First-principles data

[LC-ωPBE] Na3Sn2ClF6 in R-3c, on the r2SCAN structure: theoretical band-gap energy = 9.15 eV; vs experiment: band gap = 3.88 eV (UV-vis-NIR diffuse reflectance)
[evGW0] cubic Sc2O3, on the r2SCAN structure: theoretical band-gap energy = 6.95 eV; vs experiment: band gap = 6.0 eV (cubic)
[G₀W₀@HSE06] Bi2Mo3O12 in P21/c, on the r2SCAN structure: theoretical band-gap energy = 4.45 eV; vs experiment: band gap = 2.88 eV
[PBE0] cubic SrTiO3 in Pm-3m: theoretical band-gap energy = 4.11 eV; vs experiment: band gap = 3.2 eV (powder, photoelectrochemical photocurrent spectrum)
[G₀W₀@r2SCAN] PrScO3 in Pnma, on the r2SCAN structure (remark: 4f levels left out): theoretical band-gap energy = 6.83 eV; vs experiment: band gap = 4.74 eV
[HSE06+D3] cubic GaN: theoretical band-gap energy = 3.17 eV; vs experiment: band gap = 3.3 eV (cubic)
[HSEsol] antifluorite Mg2Ge in Fm-3m: theoretical band-gap energy = 0.47 eV; vs experiment: band gap = 0.57 eV
[HSEsol] TiS3 in P21/m: theoretical band-gap energy = 0.97 eV; vs experiment: band gap = 1.3 eV